According to PBE+D3(BJ), WSSe (space group P-6m2) (P-6m2 chemical order, 5% hetero-pairs) has a theoretical Eg of 0.56 eV. Measurements on WSSe (P3m1) find an optical gap of 1.84 eV (film, 1 layer, photoluminescence band centre).
At the LAK level, Ir2PtNiSi4 (space group Pm) (uniaxially strained by -1.2% along [100]) shows a theoretical Eg of 0.00 eV.
At the HSE06@PBE level, ordered CdSe0.5Te0.5 (space group Cm) (ε_biax = -1% in the (001) plane) shows a theoretical Eg of 1.10 eV.
At the MS2 level, tungsten digermanide (space group I4/mmm) shows a theoretical Eg of 0.00 eV.
At the PBEsol level, Si7C (space group P-43m) (using the Ge7C cell parameters) shows a theoretical Eg of 0.00 eV.
According to HSE06, Sr2ZrTiO6 (space group P4/mmm) has a theoretical Eg of 3.35 eV.
According to PBEsol, C49 titanium disilicide (space group Cmcm) (uniaxially strained by -3% along [010]) has a theoretical Eg of 0.00 eV. When unstrained TiSi2 (C49, Cmcm) is measured, the band gap is 0 eV (metallic, no gap).
According to PBE, Ti5SnN6 (space group C2/m) (+4.5% biaxial strain in the (001) plane, other dimensions held) has a theoretical Eg of 0.00 eV.
According to GLLB-SC, yttrium niobate (space group P2_1) (-2.4% (100) biaxial strain, out-of-plane dimension fixed) has a theoretical Eg of 4.66 eV. When unstrained YNbO4 (C2/c) is measured, the optical gap is 4.4 eV (luminescence excitation spectrum).
At the GW (G₀W₀@PBE) level, ordered Sn0.5Ge0.5S2 (space group P3m1) shows a theoretical Eg of 1.42 eV.
According to LDA, AlBNAs (space group P3m1) has a theoretical Eg of 0.47 eV.
According to LDA, B2NP (space group Cmm2) (6 GPa) has a theoretical Eg of 0.00 eV.
According to PBE, PbSrTi2O6 (space group Amm2) (using the BaSrTi2O6 cell parameters) has a theoretical Eg of 2.32 eV. When Pb0.5Sr0.5TiO3 (alloy) is measured, the optical gap is 3.55 eV (film).
At the GW (G₀W₀@PBEsol) level, wurtzite GeC (space group P63mc) (at 3 GPa) shows a theoretical Eg of 3.21 eV.
According to PBEsol, CoCu3Al3 (space group R3m) has a theoretical Eg of 0.00 eV.
According to SCAN, BST50 (space group Pmm2) has a theoretical Eg of 2.43 eV. In the lab, Ba0.5Sr0.5TiO3 (alloy, Pm-3m) shows an optical gap of 3.96 eV (film).